DFT results

ullmannite (nickel antimony sulfide) by MACE-MPA-0 (machine-learned potential) → V/N 17.6 Å³ per atom [experimental value: volume = 16.95 Å³/atom (diffraction)]
In5PAs4 in I-4m2, -1.5% uniaxial strain along [110] by GFN1-xTB (tight binding) → V/N 27.7 Å³ per atom
Co-Ni-Cu-Sn compound CoNi₂Cu₃Sn₂ in Pm, No. 6 by PBEsol → V/N 13.0 Å³ per atom
magnesium metastannate in R3m, No. 160, biaxially strained by -1% in the (0001) plane by optB88-vdW → V/N 13.7 Å³ per atom